LuAlB4 (Cmmm): theory against experiment

Volume
- calculated, GGA-PBE: 9.83 Å³/atom
- calculated, r²SCAN+rVV10: 9.72 Å³/atom
- calculated, r²SCAN: 9.766 Å³/atom
- calculated, SevenNet-l3i5 (machine-learned potential): 9.874 Å³/atom
- calculated, GGA-PBEsol: 9.622 Å³/atom
- lab: 9.88 Å³/atom (298 K, diffraction)